CaTa2N3 (P63/mcm) by r²SCAN => bulk modulus 267 GPa
hafnium telluride HfTe (P4/nmm) by r²SCAN => bulk modulus 43 GPa
zircon scandium orthovanadate by r²SCAN+U => bulk modulus 165 GPa; vs experiment: bulk modulus = 178 GPa (zircon, 300 K, high-pressure powder XRD)
Ag₅Al₂ intermetallic (C2/c) by r²SCAN => bulk modulus 108 GPa
Ta3AlC4 (Pm-3m) by r²SCAN => bulk modulus 311 GPa
Ti₅Ni₃ intermetallic (P4/mmm) by r²SCAN => bulk modulus 153 GPa
2H-CuAlO2 (P63/mmc) by r²SCAN+U => bulk modulus 185 GPa; vs experiment: CuAlO2 (R-3m): bulk modulus = 200 GPa (high-pressure X-ray diffraction)
Ni3TeSe (R3) by r²SCAN+rVV10 => bulk modulus 113 GPa